DFT results

According to HSE06 hybrid DFT, AuNa3C4N4 (space group R3c) has a θD from elastic constants of 168.6 K.

According to GGA-PBEsol, Ba2H3Br (space group P-3m1) (in the unit cell of Ba2H3I) has a min. optical phonon freq. at Γ (imag. as negative) of 59.92 cm⁻¹, a ⟨ε∞⟩ of 4.360, an isotropically averaged refractive index n(λ → ∞) of 2.088 and a Δn (ne − no) of -0.132.

According to PET-MAD-S 1.6 (machine-learned potential), GaLi2 (space group Cmcm) (-2% [010] uniaxial strain) (remark: without LO-TO splitting) has a highest optical phonon frequency at Γ of 418 cm⁻¹.

According to HSE06 hybrid DFT, CaSbNO2 (space group Ima2) has a ΔHf of -1.31 eV per atom.

At the rVV10 level, AgHS (space group Aem2) (+1.5% (100) biaxial strain, out-of-plane dimension fixed) (remark: without LO-TO splitting) shows a highest optical phonon frequency at Γ of 2413 cm⁻¹.

At the PET-OMat-S+D3(BJ) (machine-learned potential) level, ordered InSBr0.5I0.5 (space group Cm) shows a bulk modulus B of 19 GPa.

At the optB88-vdW level, GaPd (space group Pm-3m) shows a volume per atom of 15.4 A^3/atom. Experimentally, GaPd (P213) has a volume of 14.68 Å³/atom (295 K, diffraction).

At the HSE06 hybrid DFT level, tetragonal SrC2 (-4.5% (001) biaxial strain, out-of-plane dimension fixed) shows a calculated band-gap energy of 2.59 eV.

According to r2SCAN meta-GGA, RuCoW (space group Imm2) has a volume per atom of 13.6 A^3/atom.

According to GGA-PBEsol, LiScCu4 (space group F-43m) has a min. optical phonon freq. at Γ (imag. as negative) of 112.8 cm⁻¹.

At the TPSS level, ZrSrO3 (space group R-3c) shows a calculated band-gap energy of 3.79 eV.

At the DFT-LDA level, LaKTe2 (space group R-3m) shows a volume per atom of 36.0 A^3/atom. In experiments on it, the volume is 38.36 Å³/atom (diffraction).

According to r2SCAN meta-GGA, AlHgAgTe3 (space group Cm) has an electron effective mass of 0.08 m_e.

At the rVV10 level, PtSnS2Te2 (space group P2/m) (-3.6% [100] uniaxial strain) (remark: doubtful: it relaxed to a cell whose proportions differ from the given one's by over 8%; without LO-TO splitting) shows a highest optical phonon frequency at Γ of 272 cm⁻¹.

According to BEEF-vdW, SnZnAu2S3Te (space group Cm) has a volume per atom of 26.7 A^3/atom.

According to GGA-PBEsol, Sr2AuCu (space group Fm-3m) has a volume per atom of 25.9 A^3/atom.

According to HISS, CoRuZrSc (space group P4mm) has a volume per atom of 16.1 A^3/atom.

According to HSE06 hybrid DFT, Pb2Hg2ZnS5 (space group I-4m2) (on the lattice of Cd2Hg2ZnS5) has a calculated min. direct gap of 1.663 eV.

According to GGA-PBEsol, TaCs3S2Se2 (space group Fmm2) ((001) biaxial strain, ε = -2%) has a strain energy of 3.729 meV atom⁻¹ and an average in-plane stress (σxx + σyy)/2 (tensile > 0) of -0.823 GPa.

At the HSE06 hybrid DFT level, SnTiMg2 (space group P4/mmm) (remark: without LO-TO splitting) shows a highest optical phonon frequency at Γ of 298 cm⁻¹.

According to HISS+SOC, Al6Ga3ZrHf2 (space group Fmmm) (at 4 GPa) has a D(E) averaged from about 0.4 eV below to about 0.4 eV above EF of 0.225 states/eV per atom.

At the r2SCAN meta-GGA level, Li2AlF5 (space group P4/mmm) shows a calculated band-gap energy of 7.00 eV.

At the GGA-PBEsol level, PdRb2O2 (space group Cmc21) (in the unit cell of K2PdO2) shows a calculated min. direct gap of 1.322 eV.

At the GGA-PBEsol level, Cs2TeBr4I2 (space group I4/mmm) shows an electron effective mass of 0.32 m_e.

According to HISS, Tl2SCl6 (space group Immm) has a calculated band-gap energy of 3.22 eV.

At the PET-OMat-S (machine-learned potential) level, Al3Ru4Si (space group Pmmm) shows an arithmetic mean of the Voigt and Reuss shear moduli of 114.1 GPa, a Young's modulus E in the Hill approximation of 289.9 GPa, a Poisson's ratio (Voigt–Reuss–Hill average) of 0.271, a longitudinal wave speed cL in a polycrystal of 6.721 km/s, an isotropic aggregate VS of 3.770 km/s and a θD from elastic constants of 527.6 K.

According to r2SCAN meta-GGA, Hg4CsP2As (space group P4/mmm) has a min. optical phonon freq. at Γ (imag. as negative) of -35.26 cm⁻¹.

At the SevenNet-l3i5 (machine-learned potential) level, Ba2OBrI (space group C2/m) shows an arithmetic mean of the Voigt and Reuss shear moduli of 4.98 GPa, a Young's modulus E in the Hill approximation of 13.56 GPa, a Poisson's ratio (Voigt–Reuss–Hill average) of 0.362, a longitudinal wave speed cL in a polycrystal of 2.380 km/s, an isotropic aggregate VS of 1.106 km/s and a θD from elastic constants of 107.9 K.

According to HSE06 hybrid DFT, Y3GeC (space group Pm-3m) has a volume per atom of 22.2 A^3/atom.

According to PET-OMat-S (machine-learned potential), Rh3Pd3Zn3InGa2 (space group Cmm2) has a bulk modulus B of 148 GPa.

According to PET-OMat-S (machine-learned potential), YAgSn (space group F-43m) (remark: without LO-TO splitting) has a highest optical phonon frequency at Γ of 156 cm⁻¹.

At the PET-OMat-S (machine-learned potential) level, HfRhPtIn (space group I-4m2) shows an arithmetic mean of the Voigt and Reuss shear moduli of 65.53 GPa, a Young's modulus E in the Hill approximation of 174.3 GPa, an elastic stiffness constant C11 of 219.5 GPa, an elastic stiffness constant C12 of 141.8 GPa, an elastic stiffness constant C13 of 139.3 GPa and an elastic stiffness constant C33 of 257.9 GPa.